Task: estimate the HSE06 result for a (11-20) film of SrPdSb (about 9 Å thick (on the ordered crystal's own axes), with Bi for the outermost Sb).
Answer: calculated band gap E_g 0.0 eV

Task: estimate the MS-B86bl result for a Nb5Mo4Al(101) slab (P4/mmm) (slab thickness = 9.5 Å).
Answer: calculated band gap E_g 0.0 eV

Q: What does HSE06 give for Na2CdSiSeS3 (Cm)?
A: The calculated band gap E_g is 3.2 eV.

Q: What does HSE06 give for a Mn2TiS4(010) slab (Cm) (slab thickness = 6.4 Å) (remark: doubtful)?
A: The calculated band gap E_g is 0.3 eV.

Q: What does HSE06 give for Ca3Pt4Ga2 (C2/m)?
A: The calculated band gap E_g is 0.0 eV.

Task: estimate the HSE06 result for an AgCu9(100) slab (C2/m) (slab thickness = 16.2 Å).
Answer: calculated band gap E_g 0.0 eV

Q: What does PBEsol give for a PtSeTe(001) slab (P21/m) (slab thickness = 13.6 Å)?
A: The calculated band gap E_g is 0.0 eV.

Q: What does r2SCAN give for Ba4TeI4 (C2/m)?
A: The calculated band gap E_g is 0.0 eV.

Q: What does HSE06+D3(BJ) give for NiSeS (R-3m)?
A: The calculated band gap E_g is 0.0 eV.

Q: What does HSE06 give for the (11-20) surface of SrLaZn2Si2 (P-3m1) (4.2 Å film)?
A: The calculated band gap E_g is 0.0 eV.

Task: estimate the GAM result for a NbRu2RhAl2(110) slab (P4mm) (slab thickness = 8.6 Å).
Answer: calculated band gap E_g 0.0 eV

Task: estimate the HSE06 result for Ta4CoSi (I422).
Answer: calculated band gap E_g 0.0 eV

In the lab, bulk RuAl2 (Fddd) shows a band gap of 0.3 eV (polycrystal, 95% dense, Arrhenius fit of resistivity above 500 K).
Task: estimate the LDA result for a RuAl2(001) slab (I4/mmm) (slab thickness = 16.8 Å).
Answer: calculated band gap E_g 0.0 eV

Q: What does HISS+SOC give for CsPbBr3 (Cmcm)?
A: The calculated band gap E_g is 3.1 eV.

Q: What does r²SCAN+D3(BJ)-ATM give for the (100) surface of CdZn4S3Te2 (Imm2) (8.1 Å film)?
A: The calculated band gap E_g is 1.9 eV.

Task: estimate the HSEsol result for a LiMgBN2(100) slab (I-4m2) (slab thickness = 15.1 Å).
Answer: calculated band gap E_g 3.6 eV

Task: estimate the HSEsol+SOC result for a BiSO3F(100) slab (P21/m) (slab thickness = 9.1 Å).
Answer: calculated band gap E_g 4.0 eV

Q: What does HSE03+SOC give for a (001)-oriented slab of ZrTaSi (≈7-Å-thick layer with the outermost Zr substituted by Nb, indices in the ordered crystal's lattice basis)?
A: The calculated band gap E_g is 0.0 eV.

Task: estimate the HSE12s result for a CuIrS2(11-20) slab (R-3m) (slab thickness = 3.6 Å).
Answer: calculated band gap E_g 0.0 eV

Measurements on bulk Ta (Im-3m) find a band gap of 0 eV (a metal, no gap).
Task: estimate the HSE12s result for an α-Ta(311) slab (slab thickness = 5.4 Å).
Answer: calculated band gap E_g 0.0 eV

Q: What does LDA give for TaW2Mo (F-43m)?
A: The calculated band gap E_g is 0.0 eV.

Task: estimate the evGW0@r²SCAN result for a freestanding sheet of TeSe2 (C2/m) (1L nanosheet).
Answer: calculated band gap E_g 2.8 eV

Task: estimate the HSE06 result for Ta4In (C2/m).
Answer: calculated band gap E_g 0.0 eV

When AgGaTe2 (I-42d) is measured, the band gap is 1.32 eV.
Task: estimate the HSE06 result for AgGaTe2 (R3m).
Answer: calculated band gap E_g 0.0 eV